Calculations on Mo (Im-3m) with r2SCAN yield a cell volume per atom of 15.6 Å3/atom. As measured, Mo (Im-3m) has a volume of 15.57 Å³/atom (diffraction).
Calculations on tetragonal calcium tungstate with HSE06+D3 (remark: of the electrons alone, at long wavelengths) yield a RI of 1.87 and an optical anisotropy Δn of 0.0116. Experiment gives it a refractive index of 1.9263 (tetragonal, at 589 nm, 302 K) and a size of the birefringence of 0.016 (scheelite, at 589 nm, natural).